With DFT (r2SCAN), we obtain for OsPt4 (R-3m) a V/N of 15.0 Å³ per atom. With HSEsol, we obtain for Ca2SnSiAs4 (I-4) a V/N of 25.9 Å³ per atom. With DFT (r2SCAN), we obtain for Y2Ir2In (Immm) a V/N of 21.5 Å³ per atom. With hybrid DFT (HSE06), we obtain for In2AlP3 (I-4m2) a V/N of 23.8 Å³ per atom. With DFT (r2SCAN), we obtain for ScTiO (P-3m1) a V/N of 13.6 Å³ per atom. Calculations on Rh2SnAs (P21/c) with DFT (r2SCAN) yield a V/N of 16.9 Å³ per atom. Calculations on Si3C (P-4m2) with DFT (r2SCAN) yield a V/N of 14.7 Å³ per atom. Calculations on PmMg (Pm-3m) with DFT (r2SCAN) yield a V/N of 29.0 Å³ per atom. With hybrid DFT (HSE06), we obtain for MgCd2Te3 (Cc) a V/N of 34.8 Å³ per atom. Calculations on Ni5Ge3 (C2/c) with DFT-PBEsol yield a V/N of 12.0 Å³ per atom. With DFT (r2SCAN), we obtain for BaSrHfNbO6 (F-43m) a V/N of 13.9 Å³ per atom. With r2SCANh, we obtain for CuIn3P2Te2 (P-4m2) a V/N of 27.8 Å³ per atom. With DFT (r2SCAN), we obtain for KPrTe4 (P4/nbm) a V/N of 36.1 Å³ per atom. As measured, it has a volume of 34.89 Å³/atom (diffraction). Calculations on SiSe (Cmc21) with r2SCANh yield a V/N of 25.6 Å³ per atom. Calculations on Mg5SeS4 (R-3m) with hybrid DFT (HSE06) yield a V/N of 18.1 Å³ per atom. Calculations on LiAsF6·3H2O (P63mc) with r2SCAN+rVV10 yield a V/N of 9.2 Å³ per atom.